Computed values

* ZnIr9V2 [P4/mmm]: r²SCAN density of states within about 0.4 eV of the Fermi energy 0.738 states/eV per atom
* NiCo3 [R-3m]: GGA-PBEsol compression modulus 241 GPa
* (001) inverse perovskite Sr3GeO surface [Pnma], thickness t = 7.1 Å: GGA-PBEsol separation of the film's two opposite outermost atomic planes 6.053 Å, shortest interatomic distance d_min 2.374 Å
* rutile (titanium(IV) oxide): rigid-ion Morse (force field) Hill shear modulus 131.6 GPa, VRH-averaged elastic modulus E 330.9 GPa, single-crystal elastic constant C11 348.0 GPa, single-crystal elastic constant C12 160.3 GPa, single-crystal elastic constant C13 144.8 GPa, single-crystal elastic constant C33 456.6 GPa; vs expt.: shear modulus = 109.48 GPa (rutile, single crystal, 298 K, Hill average from single-crystal constants, Brillouin scattering), Young's modulus = 293 GPa (rutile, isotropic average), C11 = 273 GPa (rutile, single crystal, 293 K), C12 = 173.3 GPa (rutile, single crystal), C13 = 146.6 GPa (rutile, single crystal), C33 = 483.95 GPa (rutile, single crystal, 298 K)
* Rh5V3 [Amm2]: BEEF-vdW density of states within about 0.4 eV of the Fermi energy 1.062 states/eV per atom
* Sn3Te [P4/mmm], I substituting for Te, 1 in 8: GGA-PBEsol density of states within about 0.4 eV of the Fermi energy 0.472 states/eV per atom
* fct PtCo: GGA-PBEsol volume 12.9 Å^3/atom; vs expt.: volume = 13.34 Å³/atom (diffraction)
* AuLaSi [P63/mmc], neutral Si vacancy, cell size N_atoms = 24: r²SCAN average outward breathing displacement of the defect's nearest neighbours 0.097 Å, maximum atomic displacement in the host lattice 0.097 Å